DFT results

| formula | space group | lab value | method | volume [Å³/atom] |
|---|---|---|---|---|
| rhombohedral Ba3La2Sb4 | R3 | - | DFT (r2SCAN) | 39.1 |
| hexagonal Ti5Ge | P6_3/mmc | - | DFT (r2SCAN) | 16.7 |
| monoclinic V3O5 | P2_1/c | volume = 10.41 Å³/atom (diffraction) | r2SCAN+U | 11.2 |
| monoclinic Co3In | P2_1/m | - | DFT (r2SCAN) | 14.4 |
| NiAs-type MgTe | P6_3/mmc | MgTe (P63mc): volume = 32.42 Å³/atom (diffraction) | r2SCAN+rVV10 | 26.0 |
| triclinic Na4Ni5O10 | P-1 | - | hybrid DFT (HSE06) | 10.1 |
| MgTiTe | P3m1 | - | r2SCAN+rVV10 | 27.5 |
| cubic W7Mo8Co | Pm-3m | - | DFT (r2SCAN) | 15.6 |
| triclinic NaTi(HF2)F4 | P-1 | - | DFT (r2SCAN) | 14.1 |
| orthorhombic PtIrBr7 | Cmmm | - | r2SCAN+rVV10 | 36.8 |
| CdTe | - | volume = 34.01 Å³/atom (diffraction) | r2SCAN+rVV10 | 34.6 |
| triclinic Mg3RuO5 | P-1 | - | DFT (r2SCAN) | 10.5 |